Simulation summary

La2FeGe4 (space group Amm2), (0 1 0)-oriented surface, 8.7 Å thick layer by HSE (remark: doubtful: it includes the strain energy of another functional's geometry) -> surface energy 1.45 J/m2
LaAgGa2 (space group Cmcm) by PET-OMat-S (machine-learned potential) -> volume 21.8 Å³/atom
Zr3Ru4Ga (space group R-3m), neutral ruthenium-on-zirconium antisite defect (Ru_Zr) (8-fold site), 32-atom host supercell, chemical potentials taken from the elemental phases by HSE (remark: doubtful: it includes the strain energy of another functional's geometry) -> formation energy 3.80 eV
Ti2MoCu (space group Fm-3m), (1 1 0)-oriented surface, 4.3 Å thick layer by r²SCAN -> calculated band gap 0.00 eV
Nb2FeNiSn2 (space group I-42d) by vdW-DF3-opt2 -> volume 17.4 Å³/atom
K2GeSe3 (space group P-1), Rb substituting for K (site 1 of 2), 1 in 12 by HSE -> calculated widest gap near the Fermi level 2.682 eV, calculated gap between filled and empty levels 2.682 eV
LaNiRuGe2 (space group F222) by HSE -> bulk modulus 124 GPa
Ba5Mg (space group C2/m), (1 0 0)-oriented surface, 13.6 Å thick layer by HSE -> work function 2.39 eV
Be3CdZn2Te6 (space group P3m1), chlorine dopant on a tellurium site (Cl_Te) (site 2 of 6), on 1 of 24 sublattice sites by HSE (remark: doubtful) -> calculated widest gap near the Fermi level 0.918 eV, net spin moment of the cell 0.500 μB, largest spin moment on one atom 0.045 μB
Pd5Au4Ag2 (space group P-1), copper dopant on a silver site (Cu_Ag), on 1 of 6 sublattice sites by r²SCAN -> density of states within about 0.4 eV of the Fermi level 0.577 states/eV per atom
FeRh4Si2 (space group R-3m), zinc dopant on an iron site (Zn_Fe), on 1 of 4 sublattice sites by HSE -> density of states within about 0.4 eV of the Fermi level 0.222 states/eV per atom, spin polarisation near the Fermi level -5.55 %, net spin moment of the cell 13.87 μB, largest spin moment on one atom 3.616 μB
LaY5As6 (space group C2/m) by SevenNet-0 (machine-learned potential) -> formation energy -1.55 eV/atom
ordered PbCdS0.5Se1.5 (space group P1), neutral selenium monovacancy (V_Se) (site 1 of 3), 32-atom host supercell, chemical potentials taken from the elemental phases by r²SCAN -> formation energy 2.66 eV
HfZrO (space group P3m1), (11-20)-oriented surface, 4.8 Å thick layer by r²SCAN -> density of states within about 0.2 eV of the Fermi level 0.738 states/eV per atom
Na3LiWO5 (space group P-1), neutral oxygen monovacancy (V_O) (site 4 of 5), 40-atom host supercell, chemical potentials taken from the elemental phases by r²SCAN -> formation energy 5.85 eV
Ga2BAs3 (space group I-4m2), (1 0 0)-oriented surface, 5.6 Å thick layer by GGA-PBEsol -> surface energy 0.80 J/m2
InTe-II, tungsten dopant on an indium site (W_In), on 1 of 16 sublattice sites by MS1 -> density of states within about 0.4 eV of the Fermi level 0.413 states/eV per atom
MnAu3 (space group P63/mmc), (0001)-oriented surface, 11.7 Å thick layer by optPBE-vdW (remark: not the ground state; doubtful) -> spin polarisation near the Fermi level -39.43 %
HfGe3Si2N8 (space group R3m), neutral nitrogen monovacancy (V_N) (next to 2 Ge and 2 Si), 28-atom host supercell, chemical potentials taken from the elemental phases by r2SCAN+SOC (remark: doubtful: it includes the strain energy of another functional's geometry) -> formation energy 3.61 eV
GaTaO4 (space group I41md) by HSE -> calculated band gap 4.07 eV [observed: GaTaO4 (P2/c): band gap 4.61 eV (powder, diffuse reflectance)]
SrAlGaS4 (space group I222) by SCAN -> energy of mixing from SrAl2S4 and SrGa2S4 in the I422 structure 1.610 meV/atom
ScZn2 (space group P63/mmc), neutral zinc monovacancy (V_Zn) (12-fold site), 36-atom simulation cell by r²SCAN -> density of states within about 0.4 eV of the Fermi level 0.759 states/eV per atom
Sr2Rh3Pt (space group R-3m), neutral strontium monovacancy (V_Sr), 24-atom simulation cell by OFR2 -> density of states within about 0.4 eV of the Fermi level 1.133 states/eV per atom
Pt9Zn2Sn (space group P4/mmm) by r²SCAN -> lattice constant a 3.944 Å, lattice constant c 11.79 Å
W2Ir5Pt (space group Amm2), neutral tungsten monovacancy (V_W) (site 2 of 2), 32-atom simulation cell by r2SCAN-L -> density of states within about 0.4 eV of the Fermi level 0.599 states/eV per atom
RuIrCuAl (space group P4mm), (110) surface, 10.1 Å film by HISS+SOC -> calculated band gap 0.00 eV
Ti2GeO6 (space group C2/c) by GGA-PBEsol -> formation energy -2.56 eV/atom
H6AlO4Br (space group C2/c), tellurium dopant on a bromine site (Te_Br), on 1 of 4 sublattice sites by GGA-PBEsol -> net spin moment of the cell 1 μB, largest spin moment on one atom 0.360 μB
Au2Al (space group Fm-3m), (1 1 0)-oriented surface, 12.7 Å thick layer by HSE03 -> work function 4.67 eV
Mg5Rh6Si (space group Cmmm), (0 1 0)-oriented surface, 6.4 Å thick layer by GGA-PBEsol (remark: doubtful) -> density of states within about 0.2 eV of the Fermi level 0.840 states/eV per atom
FePtNi2 (space group I4/mmm), neutral iron monovacancy (V_Fe), 32-atom host supercell, chemical potentials taken from the elemental phases by SevenNet-l3i5 (machine-learned potential) -> formation energy 1.54 eV
MgRuNiAl (space group F-43m), (110) surface, 12.6 Å film by optB86b-vdW -> work function 4.52 eV